Calculated properties

* CuCd [Pm-3m], +1.5% biaxial strain in the (001) plane: LAK density of electronic states g(E) within roughly 0.2 eV on either side of the Fermi level 0.262 states/eV per atom, Fermi velocity averaged over the Fermi surface 14.39 10⁵ m/s, ⟨σ_∥⟩ (tension positive) 0.814 GPa
* LaAlO3 [Imma], -1% biaxial strain in the (001) plane: PET-OMat-S (machine-learned potential) volume per atom 11.0 Å^3/atom [experiment: unstrained LaAlO3 (Pm-3m): volume 11.08 Å³/atom (diffraction)]
* SnSi6C7 [I-4m2, no. 119], -1% biaxial strain in the (001) plane: DFT (PBE) (remark: doubtful) directional harmonic mean hole mass ⟨1/m_h*⟩⁻¹ 0.773 m₀
* pyrite-type RuS2 [Pa-3], -4.5% uniaxial strain along [111], other dimensions held: HSE06@PBE calculated minimum direct band gap 2.019 eV [experiment: unstrained RuS2 (Pa-3): smallest direct gap 1.85 eV]
* CdI2-type vanadium(IV) telluride, +3% uniaxial strain along [0001], other dimensions held: PBE+D3(BJ) calculated electronic band gap 0.00 eV
* CdHg3STe3 [Pmm2, no. 25]: HSE03 (remark: doubtful: the step to a band edge, which was taken from another method's bands, may not hold here) calculated electronic band gap 0.00 eV
* Cr3NiB6 [Amm2, no. 38]: DFT (PBE) calculated gap between occupied and unoccupied bands at the sampled k-points (may overestimate the band gap, reported as 0 below 0.1 eV) 0.00 eV
* Ta4Nb3C7 [R3m]: vdW-DF-C09 density of electronic states g(E) within roughly 0.4 eV on either side of the Fermi level 0.327 states/eV per atom
* CaSrO4 [I422]: DFT (PBEsol) volume per atom 12.4 Å^3/atom
* TaIrSi2 [Pmn2_1, no. 31]: DFT-LDA density of electronic states g(E) within roughly 0.2 eV on either side of the Fermi level 0.408 states/eV per atom
* MnWC2 [Amm2, no. 38]: r2SCAN+rVV10 density of electronic states g(E) within roughly 0.2 eV on either side of the Fermi level 0.399 states/eV per atom, Fermi velocity averaged over the Fermi surface 4.170 10⁵ m/s
* ZnO [P42/mnm], at 6 GPa: SevenNet-l3i5 (machine-learned potential) volume per atom 12.4 Å^3/atom [experiment: ZnO (P63mc) at ambient pressure: volume 11.90 Å³/atom (293 K, diffraction)]
* Na4CrFe3O8 [P-1]: r2SCAN meta-GGA magnetic moment per atom 0.12 Bohr magnetons per atom
* Al3GaP4 [P-43m, no. 215], +1.5% uniaxial strain along [001]: HSE06@PBE calculated minimum direct band gap 2.251 eV
* calcium dihydride [Fm-3m, no. 225], at 4.5 GPa: AM05 lowest Γ-point phonon frequency excluding acoustic modes (imaginary reported as negative) 771.4 cm^-1
* CaMgF4 [Pmn2_1, no. 31]: PBE0@PBE calculated electronic band gap 9.33 eV
* ZrSi2O6 [C222], at 1.5 GPa: HSE06@PBE calculated minimum direct band gap 7.050 eV
* copper(II) oxide [P4/nmm, no. 129]: DFT-LDA density of electronic states g(E) within roughly 0.2 eV on either side of the Fermi level 0.487 states/eV per atom, Fermi velocity averaged over the Fermi surface 4.827 10⁵ m/s, energy relative to the I4/mmm phase 96.28 meV per atom
* NbTi3Ge4 [Pmmm], +4.5% shear strain between [100] and [001]: DFT (PBEsol) average nearest-neighbor distance 2.546 angstrom, d_min(Ti–first shell) 2.521 angstrom, maximum first-shell bond length around titanium 3.003 angstrom
* SrAl2HfO6 [I-42m, no. 121]: PBE+U m_e* 1.15 m₀
* Zr3TiSe8 [Amm2]: r2SCAN meta-GGA directional harmonic mean hole mass ⟨1/m_h*⟩⁻¹ 0.317 m₀
* cuprous sulfide [P4_32_12, no. 96], +1% uniaxial strain along [110]: DFT-LDA (remark: doubtful) directional harmonic mean hole mass ⟨1/m_h*⟩⁻¹ 0.994 m₀ [experiment: unstrained Cu2S (phase not stated): hole mass 0.7 m_e (300 K)]
* Ti3V2Si3 [P63/mcm], +1.5% biaxial strain in the (10-10) plane: PW91 density of electronic states g(E) within roughly 0.4 eV on either side of the Fermi level 0.702 states/eV per atom
* B2 NiAl [Pm-3m]: MACE-MPA-0 (machine-learned potential) isotropic shear modulus μ (Hill approximation) 70.02 GPa, Young's modulus (Voigt–Reuss–Hill average) 184.8 GPa, elastic constant C11 213.7 GPa, elastic constant C12 149.6 GPa, elastic constant C44 117.2 GPa, ν_H 0.320 [experiment: shear modulus 71.5 GPa (B2, 298 K), Young's modulus 206 GPa (B2), C11 212 GPa (B2, single crystal, 298 K), C12 143.2 GPa (B2), C44 113 GPa (β2 (CsCl type), single crystal, 298 K), Poisson's ratio 0.307]
* CdZnS2 [F-43m]: DFT (PBE) calculated electronic band gap 1.32 eV
* TiMoN2 [P3m1]: DFT (PBE) formation energy -0.96 eV per atom
* MgZnSnO4 [Imma], +1.6% biaxial strain in the (001) plane: SevenNet-l3i5 (machine-learned potential) strain-induced change in total energy 2.542 meV per atom, ⟨σ_∥⟩ (tension positive) 2.094 GPa
* Sr2ZrRuO6 [P4/mmm, no. 123]: DFT (PBE) (remark: doubtful) highest spin moment of any atom 1.097 μ_B
* Zn2SeTe [R3m, no. 160]: DFT-LDA volume per atom 25.0 Å^3/atom
* FeB [Pnma]: DFT (PBEsol) formation energy -0.45 eV per atom [experiment: formation enthalpy -71.2 kJ/mol, or -0.369 eV/atom (orthorhombic)]
* PtPdSi2 [Pmn2_1, no. 31], +3% uniaxial strain along [010]: DFT (PBEsol) volume per atom 14.9 Å^3/atom
* InAlSe3 [Cm, no. 8]: PBE+D3(BJ) (remark: doubtful) directional harmonic mean hole mass ⟨1/m_h*⟩⁻¹ 0.606 m₀